We ran HSE06 on Cd2GeSiAs4 (I-4) and found that its calculated VBM–CBM gap is 0.93 eV. When an interstitial Ni atom (Ni_i) in MgCd3Te4 (P-43m) is calculated with r2SCAN, the single-atom nickel binding energy in the host is -1.92 eV, the effective volume of one added nickel atom is 4.0 Å³ and the Ni-induced change in net cell magnetic moment (one atom added) is 0.00 μB. We ran r2SCAN on Ba2Pt10H (Cmm2) and found that its mean atomic volume is 18.2 Å³ per atom. When GaMo4Se8 (F-43m) is calculated with HSE06, the calculated VBM–CBM gap is 0.90 eV. We ran r2SCAN on SrTiN2 (P4/nmm) and found that its mean atomic volume is 14.5 Å³ per atom. When the (111) facet of CsCl-type LiAg is calculated with r2SCAN, the E_vac − EF is 3.41 eV. When ZnTi15N16 (Im-3m) is calculated with r2SCAN, the magnetic moment per atom is 0.00 μB per atom. We ran r2SCAN+U on cubic K2MnF6 (remark: the magnetic order is undecided) and found that its maximum local magnetic moment is 2.50 μB, its saturation magnetization is 0.00 T and its min(E_non-FM) − EFM is 0.0 meV per magnetic atom. We ran r2SCAN on interstitial He in HgSn3SbP (P21/m) and found that its single-atom helium binding energy in the host is -0.63 eV, its effective volume of one added helium atom is 12.6 Å³ and its He-induced change in net cell magnetic moment (one atom added) is 0.00 μB. We ran HSE06 on As2Se3 (C2/m) and found that its calculated VBM–CBM gap is 1.06 eV. Experimentally, As2Se3 (amorphous) has an optical gap of 1.76 eV (300 K, liquid quenched). We ran r2SCAN on an interstitial P atom (P_i) in Y4C7 (P21/c) and found that its effective volume of one added phosphorus atom is 16.3 Å³ and its P-induced change in net cell magnetic moment (one atom added) is 0.00 μB. We ran r2SCAN on the (11-21) facet of BaPt3In2 (P6/mmm) and found that its E_vac − EF is 3.80 eV. When InGaN2 (I-42d) is calculated with r2SCAN, the magnetic moment per atom is 0.00 μB per atom. When Ho6NiBi2 (P-62m) is calculated with r2SCAN, the lowest formation energy of an AB + BA antisite defect pair is 1.63 eV. When CuAlGeSe4 (I-4) is calculated with r2SCAN+rVV10, the ρ is 4.95 g/cm³, the formation energy with respect to competing phases is -13 meV/atom and the cohesive energy of the solid is 3.81 eV per atom. When CuAlGeSe4 (tetragonal) is measured, the density is 4.75 g/cm³. We ran HSE06 on TiSnO3 (R-3) and found that its calculated VBM–CBM gap is 2.58 eV. In experiments on TiSnO3 (R-3), the band gap is 1.82 eV (powder, diffuse reflectance). We ran HSE06 on NiFe2O4 (P4122) and found that its calculated VBM–CBM gap is 2.93 eV. When CaTi2SnO6 (Amm2) is calculated with PBEsol, the formation enthalpy is -2.80 eV per atom. When an interstitial Ag atom (Ag_i) in Cd4Te2SeS (I-42m) is calculated with a hydrogen-like model (on r2SCAN+rVV10's band mass) (remark: a hydrogen-like estimate), the position of the defect's donor level below E_CBM is 0.01 eV and the deepest defect level measured from the nearest band edge is 0.01 eV. We ran DD-r2SCANH with spin-orbit coupling on TlSrVO4 (P212121) and found that its energy by which the lowest direct gap exceeds the band gap with the DD-r2SCANH functional is 0.14 eV. When MgS (F-43m) is calculated with derived from r2SCAN+rVV10, and from the RPA on the lowest face (on RPBE's orbitals, with r2SCAN+rVV10's relaxation), the Griffith fracture toughness KIc from the RPA surface energy is 0.285 MPa √m. We ran r2SCAN+rVV10 on the neutral Ca vacancy (V_Ca) in Ca3Bi2O (Cmcm) (in the calcium-rich limit) and found that its ΔEf is 3.23 eV. When La4Ti3O8S4 (C2) is calculated with HSE06, the calculated minimum direct band gap is 2.31 eV, the ρ is 5.21 g/cm³ and the formation energy with respect to competing phases is 8 meV/atom. When orthorhombic ZnGeN2 (Pna21) is calculated with r2SCAN, the lowest formation energy of an AB + BA antisite defect pair is 1.96 eV.